Simulation summary

compound & space group & system & functional & remark & result & lab value \\
\hline
rock-salt ScN & Fm-3m & - & r2SCAN meta-GGA & - & lattice thermal conductivity in its best direction at 300 K by the Boltzmann equation in r2SCAN 39.35 W/(m K) & - \\
Mg$_{8}$CuAg$_{7}$Sb$_{8}$ & C2 & - & r²SCAN+rVV10 & - & net magnetic moment 0.0 μB per atom & - \\
LiAgIn$_{2}$Te$_{4}$ & I$\bar{4}$ & temperature: 300 & r2SCAN meta-GGA & - & lattice thermal conductivity in its best direction at 300 K by the Boltzmann equation in r2SCAN 2.54 W/(m K); mean lattice thermal conductivity with one isotope of each element at 300 K by the Boltzmann equation in r2SCAN 2.53 W/(m K); share of the heat-carrying phonons' scattering that is by four-phonon collisions in r2SCAN at 300 K 30 %; free path beyond which half of the heat is carried at 300 K by the Boltzmann equation in r2SCAN 112.5 nm; lattice thermal conductivity along a at 300 K by the Boltzmann equation in r2SCAN 2.50 W/(m K); lattice thermal conductivity along b at 300 K by the Boltzmann equation in r2SCAN 2.50 W/(m K) & - \\
Fe8Co7Ni & Pm-3m & - & phonons alone in PBEsol, with the spins held in order, at 300 K & - & phonon-limited resistivity at 300 K 2.97 μΩ cm; phonon-limited mean free path of electrons at 300 K 47.8 nm & - \\
Li$_{6}$Cr$_{3}$Be$_{2}$Si$_{6}$F$_{6}$ & I4/mmm & - & r2SCAN meta-GGA & - & volume 10 Å³ per atom & - \\
Cs$_{6}$Al$_{4}$O$_{8}$(O$_{2}$) & Imm2 & (100)-oriented surface & r2SCAN meta-GGA & - & surface energy 0.1 J/m² & - \\
NbMo$_{2}$Al & Fm$\bar{3}$m & - & r2SCAN meta-GGA & - & bulk modulus 203 GPa & - \\
α-PbO2-type GeO$_{2}$ & - & - & HSE06 hybrid DFT & without LO-TO splitting & highest zone-center phonon frequency 834 cm⁻¹ & GeO2 (rutile-type, P42/mnm): highest zone-centre phonon 873 cm⁻¹ (300 K, micro-Raman spectroscopy) \\